Computed values

When CaCdAgIn (space group F-43m) is calculated with HSE06 hybrid DFT, the V/N is 23.0 Å^3/atom.

We ran PET-OMat-S+D3(BJ) (machine-learned potential) on ordered HgS₀.₂₅Se₀.₂₅Te₀.₅ (space group I4̄2m, No. 121) (+2.4% uniaxial deformation along [110]) and found that its V/N is 31.5 Å^3/atom.

When 1T-SiTe2 (space group P-3m1) (+2% uniaxial strain along [11-20]) is calculated with rVV10, the V/N is 28.8 Å^3/atom.

We ran AM05 on Nb3Ir (space group Pm-3n) (-0.5% biaxial strain in the (001) plane) and found that its V/N is 16.7 Å^3/atom. Experiment gives unstrained Nb3Ir (Pm-3n) a volume of 16.92 Å³/atom (diffraction).

We ran DFT-LDA on Al₂In₂NAsSb₂ (space group Fmm2, No. 42) and found that its V/N is 23.6 Å^3/atom.

We ran PET-OMAD-S (machine-learned potential) on LiNbO3-type zinc metastannate and found that its V/N is 11.3 Å^3/atom.

When L12 VCo₃ is calculated with HSE06 hybrid DFT, the V/N is 10.3 Å^3/atom. Experiment gives VCo3 (P6/mmm) a volume of 11.21 Å³/atom (diffraction).

When Hf₂TiSSe₅ (space group Cm, No. 8) (at a pressure of 1.5 GPa) is calculated with rVV10, the V/N is 23.3 Å^3/atom.